DFT results

In experiments on unstrained Ba2CaWO6 (I4/m), the volume is 14.76 Å³/atom (diffraction). At the DFT-PBEsol level, Ba2CaWO6 (I4/m) (+1.2% (110) biaxial strain) shows a volume per atom of 15 Å³/atom.
According to DFT-PBEsol, LiRhZn2 (Fm-3m) has a volume per atom of 13 Å³/atom.
At the SevenNet-l3i5 (machine-learned potential) level, KLaSn2O6 (P4/mmm) (+2% (001) biaxial strain) shows a volume per atom of 14 Å³/atom.
At the DFT (LDA) level, ordered GeS0.25Se0.5Te0.25 (Pm) shows a ΔEf of -0.2 eV per atom.
At the DFT-PBEsol level, a sheet of MoSe2 (remark: without LO-TO splitting) shows a maximum zone-center phonon frequency (no LO-TO splitting) of 356 cm-1.
According to DFT-r2SCAN, InGa3Al2Sb6 (P3m1) has a D_calc of 5.093 g/cm³, a ⟨dNN⟩ of 2.674 Å, a lattice constant a of 4.400 Å, a c lattice constant of 21.56 Å and an average distance from the Sb site to its 4 nearest neighbors of 2.695 Å.
According to PET-MAD-S 1.6 (machine-learned potential), CdSiAs2 (P3m1) (remark: without LO-TO splitting) has a maximum zone-center phonon frequency (no LO-TO splitting) of 434 cm-1.
At the GLLB-SC level, an isolated sheet of InS shows a calculated min. direct gap of 3.366 eV.
According to DFT-PBEsol, ScMn6Sn6 (P6/mmm) has a total magnetic moment per atom of 1.0 μB per atom.
According to DFT-r2SCAN, an isolated sheet of ordered HfS1.5Se0.5 has a hole effective mass (harmonic mean over directions) of 0.243 m_0.
According to DFT-r2SCAN, Mn2PtPdNi4 (Pmmm) (remark: doubtful: it includes the strain energy of another functional's geometry) has a ΔEf of -0.3 eV per atom.
According to revTPSS, Mg4HfSnSi2N8 (P1) has a volume per atom of 12 Å³/atom.